Simulation summary

P3̄m1 HfS₂(0001)/Imma Zn₂SnO₄(101) [spinel (111)] stack by r2SCAN+rVV10 → work of separation 0.623 J/m², shortest distance across 2.19 Å, interface dipole 0.273 eV
R3̄m Bi₂GeTe₄(0001)/P2₁/m PbTi₃O₇(001) stack by r2SCAN+rVV10 → work of separation 0.311 J/m², shortest distance across 3.19 Å, interface dipole -0.199 eV
F4̄3m ZnS(110)/Cmcm BaZnOS(010) heterointerface by r2SCAN+rVV10 with HSE06 band edges → valence offset (film less substrate) 0.194 eV, conduction offset (film less substrate) 0.220 eV
Mo(110)–MoN-terminated MoN(112̄0) (δ-MoN structure) interface by r2SCAN+rVV10 → work of separation 4.55 J/m², work of adhesion (at most twice the metal's surface energy) 4.55 J/m², contact angle 69.5 degrees, spacing 1.78 Å
Hf6BSb2 in P-62m, partner: Mg(0001) by r2SCAN+rVV10 → work of adhesion to Mg(0001) by r2SCAN+rVV10 2.06 J/m², wetting ratio with Mg(0001) by r2SCAN+rVV10 1.46
P-3m1 La2O3(01-11) on P42/mnm TiO2(100) by r2SCAN+rVV10 → work of separation 1.22 J/m², shortest distance across 1.73 Å, interface dipole -1.62 eV
ZnSc4N3 in P63/mmc by r2SCAN → net moment 0.04 μB/atom
monolayer MoTe2 on Hf(10-10) by r2SCAN+rVV10 → unrelaxed work of separation 1.73 J/m², spacing 2.41 Å, work function of the contact 4.00 eV, change of vacuum level on adding the sheet 0.398 eV
P2₁/c La₂Si₂O₇(100)/P6₃/m LaBr₃(112̄0) stack by r2SCAN+rVV10 → work of separation 0.330 J/m², shortest distance across 2.30 Å, interface dipole -1.25 eV
Fm3̄m ScS(100)/P4/mmm BaNb₇O₉(001) stack by r2SCAN+rVV10 → work of separation 1.33 J/m², shortest distance across 2.14 Å, contact potential -0.335 eV
film of I4/mmm In(101) on R3̄m Ba₂NF(101̄4) by r2SCAN+rVV10 with HSE06 band edges (remark: this method failed a lab check: a barrier's change between two metals on one substrate) → electron barrier 0.405 eV, hole barrier 1.43 eV
Au(111)–In₂O₃(011̄2) (corundum structure) interface by r2SCAN+rVV10 (remark: this method failed a lab check: a work of adhesion's change between two substrates) → work of separation 1.27 J/m², work of adhesion (at most twice the metal's surface energy) 1.27 J/m², contact angle 87.7 degrees
Fm3̄m BaS(100)/Fm3̄m RbCl(100) heterointerface by r2SCAN+rVV10 with HSE06 band edges → valence offset (film less substrate) 2.47 eV, conduction offset (film less substrate) -0.754 eV
Fm3̄m NaF(100)/P4̄m2 HgCdTe₂(100) [zincblende (110)] heterointerface, coincidence cell 4 by r2SCAN+rVV10 with HSE06 band edges → valence offset (film less substrate) -4.50 eV, conduction offset (film less substrate) 3.90 eV
β-Al₀.₂₅In₀.₅Ga₁.₂₅O₃/β-In₀.₂₅Al₀.₇₅GaO₃ heterojunction on β-Al₀.₂₅In₀.₂₅Ga₁.₅O₃(010) by a dielectric-dependent hybrid+SOC (remark: this method failed a lab check: barrier for holes) → hole barrier from the first layer into the second 0.125 eV
P63mc PbI2(0001) [4H polytype] on P4/nmm SnO(001) by r2SCAN+rVV10 → work of separation 0.202 J/m², shortest distance across 4.13 Å, interface dipole -0.0420 eV
Ca on amorphous HfSiO4 by r2SCAN with HSE06 band edges (remark: a learned potential made the glass; doubtful) → hole barrier 5.15 eV
Ga₂AsSb(110) with a Rh overlayer by r2SCAN → interface energy -0.111 J/m²
TiRe in Pm-3m by r2SCAN → volume 14.9 Å³/atom; vs lab value: volume = 15.16 Å³/atom (diffraction)
Ga₀.₅In₀.₅As/In₀.₃₁₂₅Al₀.₂₅Ga₀.₄₃₇₅As heterojunction on In₀.₂₅Al₀.₇₅As(001) by HSE06+SOC → electron barrier from the first layer into the second 0.314 eV, hole barrier from the first layer into the second 0.179 eV, calculated first layer's gap 0.727 eV, calculated second layer's gap 1.22 eV
film of Pmmn Ag₃Sn(001) on Fm3̄m MgO(100) by r2SCAN+rVV10 with HSE06 band edges (remark: this method failed a lab check: a barrier's change between two metals on one substrate) → electron barrier 3.49 eV, hole barrier 3.20 eV
F4̄3m ZnSe(110)/Fm3̄m K₂Te(110) stack by r2SCAN+rVV10 → work of separation 0.507 J/m², shortest distance across 2.71 Å, interface dipole 2.14 eV
WV in Pm3̄m by r2SCAN → shear modulus 60 GPa, Young's modulus 168 GPa
film of P2₁/m MoTe₂(001) on R3̄ ZnSnF₆(011̄2) by r2SCAN+rVV10 with HSE06 band edges (remark: this method failed a lab check: a barrier's change between two metals on one substrate) → electron barrier 0.182 eV, hole barrier 6.14 eV
Rh(001) on ZrN(110) (rock salt structure) by r2SCAN+rVV10 → work of separation 4.46 J/m², work of adhesion (at most twice the metal's surface energy) 4.46 J/m², contact angle 63.2 degrees, spacing 1.98 Å
P-6m2 TaN(10-11) on F-43m ZnS(110) by r2SCAN+rVV10 (remark: this method failed a lab check: work of separation) → work of separation 2.58 J/m²
Pm3̄m ScF₃(100)/Pnma CsPbBr₃(010) stack by r2SCAN+rVV10 → work of separation 0.550 J/m², shortest distance across 2.76 Å, interface dipole 2.65 eV
P4̄m2 InGaP₂(112) [zincblende (110)]/F4̄3m ErNiSb(110) stack by r2SCAN+rVV10 → work of separation 1.53 J/m², shortest distance across 2.21 Å, interface dipole 1.02 eV
P6₃/mmc Hf(0001)/Fm3̄m CaF₂(111) stack by r2SCAN+rVV10 → shortest distance across 2.29 Å, interface dipole 2.26 eV
Fm3̄m ScS(100)/Pm3̄m ScPt₃(100) stack by r2SCAN+rVV10 → work of separation 2.73 J/m², shortest distance across 2.48 Å, contact potential -2.45 eV
Rh₂CaO₄ in Pnma by r2SCAN → volume 10.8 Å³/atom; vs lab value: volume = 10.48 Å³/atom (diffraction)
P6̄c2 BaTiSi₃O₉(0001)/P6₃mc GaN(0001)A heterointerface by r2SCAN+rVV10 with HSE06 band edges → valence offset (film less substrate) -1.69 eV, conduction offset (film less substrate) 0.174 eV